Calculations on the (111) L12-ordered PtFe3 surface (4.2 Å slab) with WC yield a total magnetic moment per atom of 2.22 Bohr magnetons per atom.
Calculations on cubic intermetallic CuRu3 in Pm-3m with vdW-DF-cx yield a total magnetic moment per atom of 0.33 Bohr magnetons per atom.
Calculations on monoclinic Nb2WVO8 (niobium tungsten vanadium oxide) in P2/m with r²SCAN yield a total magnetic moment per atom of 0.22 Bohr magnetons per atom.
Calculations on the (001) monoclinic gadolinium orthogallate surface in C2/m (11.6 Å slab) with GGA-PBEsol yield a total magnetic moment per atom of 1.40 Bohr magnetons per atom.
With GGA-PBEsol, we obtain for orthorhombic CaMgTi4O8 (calcium magnesium titanium oxide) in Amm2 a total magnetic moment per atom of 0.00 Bohr magnetons per atom.
With GGA-PBEsol, we obtain for the (11-20) surface of BiFeO3 in R3c (10.9 Å film) (remark: not the ground state; doubtful: the cells may differ in a second way, such as a distortion that only some of them made, so their differences needn't come from the stated change) a total magnetic moment per atom of 0.74 Bohr magnetons per atom.
Calculations on orthorhombic intermetallic ScCoSn in Fmmm with GGA-PBE yield a total magnetic moment per atom of 0.05 Bohr magnetons per atom.
With GGA-PBEsol, we obtain for the (001) surface of MoCrSi2 in P21 (14.1 Å film) a total magnetic moment per atom of 0.22 Bohr magnetons per atom.
Calculations on the (100) surface of HfVO4 in Cmmm (9.8 Å film) with GGA-PBEsol yield a total magnetic moment per atom of 0.17 Bohr magnetons per atom.
With LDA, we obtain for D019 Co3Mo in P63/mmc a total magnetic moment per atom of 0.10 Bohr magnetons per atom.
Calculations on tetragonal CeCu2Ge2 (cerium copper germanide) in I4/mmm with GGA-PBEsol yield a total magnetic moment per atom of 0.12 Bohr magnetons per atom.
Calculations on hexagonal MnPdGe (manganese palladium germanide) in P-62m with GGA-PBEsol yield a total magnetic moment per atom of 1.12 Bohr magnetons per atom. In the lab, it shows a saturation moment per atom of 1.167 μB (powder, 6 K, saturation magnetization).
Calculations on the (001) cubic manganous sulfide surface in Fm-3m (14.9 Å slab) with LDA (VWN) (remark: not the ground state) yield a total magnetic moment per atom of 2.04 Bohr magnetons per atom.
Calculations on the (110) surface of tetragonal CrTi3ZrN5 (chromium titanium zirconium nitride) in I4mm (4.3 Å slab) with r²SCAN (remark: doubtful: the result may owe much to the strain of another method's geometry) yield a total magnetic moment per atom of 0.27 Bohr magnetons per atom.
With GGA-PBEsol, we obtain for triclinic Ti2TaVO8 (titanium tantalum vanadium oxide) in P1 a total magnetic moment per atom of 0.17 Bohr magnetons per atom.
With GGA-PBEsol, we obtain for L12 Ni3Pd in Pm-3m a total magnetic moment per atom of 0.61 Bohr magnetons per atom. Measurements on Ni0.75Pd0.25 (alloy, Fm-3m) find a saturation moment per atom of 0.59 μB.